According to DSH, BaGe2 in Pnma has a calculated widest gap in the density of states around E_F of 1.092 eV and a calculated ε(lowest unoccupied) − ε(highest occupied) of 1.092 eV. When BaGe2 (Pnma) is measured, the band gap is 1.0 eV (orthorhombic).

At the HSE06 level, a neutral sulfur monovacancy (site 3 of 3) in BaSbGaS4 in P2_1/m (calculated in a cell of 28 atoms) shows a calculated widest gap in the density of states around E_F of 2.514 eV and a calculated ε(lowest unoccupied) − ε(highest occupied) of 2.514 eV.

According to HSE12s, Sn2F3Cl in P2_13 has a calculated widest gap in the density of states around E_F of 4.547 eV and a calculated ε(lowest unoccupied) − ε(highest occupied) of 4.547 eV.

According to HSE06, K2SiP2 in Ibam has a calculated widest gap in the density of states around E_F of 1.965 eV and a calculated ε(lowest unoccupied) − ε(highest occupied) of 1.965 eV.

According to HSE06, In2CdGeO6 in R3 has a calculated widest gap in the density of states around E_F of 2.659 eV and a calculated ε(lowest unoccupied) − ε(highest occupied) of 2.659 eV.

At the B3PW91 level, a neutral tellurium monovacancy (site 2 of 3) in Sn4MgTe5 in C2/m (calculated in a cell of 30 atoms) shows a calculated widest gap in the density of states around E_F of 0.780 eV and a calculated ε(lowest unoccupied) − ε(highest occupied) of 0.780 eV.

At the r2SCAN+rVV10 level, boron replacing carbon in 3R β-CuCNS (1/13 substitution) shows a calculated widest gap in the density of states around E_F of 2.235 eV and a calculated ε(lowest unoccupied) − ε(highest occupied) of 0.000 eV. Experiment gives CuCNS (β, R3m) an optical gap of 3.6 eV (p-type, absorption edge at 345 nm, diffuse reflectance).

According to PBEsol, Sc3InO6 in Cm has a calculated widest gap in the density of states around E_F of 3.502 eV and a calculated ε(lowest unoccupied) − ε(highest occupied) of 3.502 eV.

According to HSE06, a neutral indium monovacancy (site 3 of 5) in ordered In0.625Ga0.375P in Cm (calculated in a cell of 32 atoms) has a calculated widest gap in the density of states around E_F of 1.293 eV and a calculated ε(lowest unoccupied) − ε(highest occupied) of 0.000 eV.

At the DSH level, N substituting for O in Na2LaO6I in R-3 (1 in 18) shows a calculated widest gap in the density of states around E_F of 4.615 eV, a calculated ε(lowest unoccupied) − ε(highest occupied) of 4.615 eV, a M_tot per cell of 1 Bohr magnetons and a maximum spin magnetic moment on a single atom of 0.618 Bohr magnetons.

According to HSE06, a neutral interstitial neon atom in CrBaSeO6 in C2 (calculated in a cell of 27 atoms) has a calculated widest gap in the density of states around E_F of 2.588 eV, a calculated ε(lowest unoccupied) − ε(highest occupied) of 2.588 eV, a M_tot per cell of 6 Bohr magnetons and a maximum spin magnetic moment on a single atom of 2.028 Bohr magnetons.

At the optB88-vdW level, tungsten replacing tantalum in TaLa2KO6 in R3 (1/4 substitution) shows a calculated widest gap in the density of states around E_F of 2.785 eV and a calculated ε(lowest unoccupied) − ε(highest occupied) of 0.218 eV.

According to RS-DDH, a neutral chromium monovacancy in orthorhombic perovskite CrScO3 (calculated in a cell of 40 atoms) (remark: not the ground state) has a calculated widest gap in the density of states around E_F of 0.976 eV, a calculated ε(lowest unoccupied) − ε(highest occupied) of 0.938 eV, a M_tot per cell of 18 Bohr magnetons and a maximum spin magnetic moment on a single atom of 2.570 Bohr magnetons.

According to HSE06@PBE, zinc-blende SnC has a calculated widest gap in the density of states around E_F of 1.470 eV and a calculated ε(lowest unoccupied) − ε(highest occupied) of 1.470 eV.

According to HSE06, cobalt replacing magnesium in MgO (1/27 substitution) (remark: doubtful) has a calculated widest gap in the density of states around E_F of 3.663 eV. Experimentally, undoped MgO (Fm-3m) has a band gap of 7.8 eV.

At the HSE06 level, H2CuSeO5 in P-1 (remark: doubtful) shows a calculated widest gap in the density of states around E_F of 3.918 eV.

According to HSE06, a neutral Ga-on-Zr antisite in LiZrPtGa in F-43m (32-atom cell) has a calculated widest gap in the density of states around E_F of 0.892 eV and a calculated ε(lowest unoccupied) − ε(highest occupied) of 0.000 eV.

According to HISS, a 2D form of MoZnO4 has a calculated widest gap in the density of states around E_F of 5.178 eV and a calculated ε(lowest unoccupied) − ε(highest occupied) of 5.178 eV.

At the LDA level, CrInCs2Br6 in Fm-3m (remark: not the ground state) shows a calculated widest gap in the density of states around E_F of 1.016 eV and a calculated ε(lowest unoccupied) − ε(highest occupied) of 1.016 eV.

According to r2SCAN, a neutral interstitial oxygen atom in ordered YIn1.5Al1.5N4 in P-4 (calculated in a cell of 32 atoms) has a calculated widest gap in the density of states around E_F of 0.743 eV and a calculated ε(lowest unoccupied) − ε(highest occupied) of 0.743 eV.

At the HSE06 level, Ir4SnP11 in P1 (middle pair) shows a calculated widest gap in the density of states around E_F of 0.262 eV and a calculated ε(lowest unoccupied) − ε(highest occupied) of 0.000 eV.

At the GW (G0W0 from r2SCAN) level, Be substituting for Si (4-fold site) in BaSi4O9 in P-6c2 (1 in 8) shows a calculated widest gap in the density of states around E_F of 3.473 eV and a calculated ε(lowest unoccupied) − ε(highest occupied) of 2.346 eV.

According to r2SCAN+rVV10, SiSe2 in P2_1/c has a calculated widest gap in the density of states around E_F of 2.645 eV and a calculated ε(lowest unoccupied) − ε(highest occupied) of 2.645 eV. As measured, SiSe2 (phase not stated) has a band gap of 2.4 eV.

According to r2SCAN, HgAg2SiS3Se in Cm has a calculated widest gap in the density of states around E_F of 0.673 eV and a calculated ε(lowest unoccupied) − ε(highest occupied) of 0.673 eV.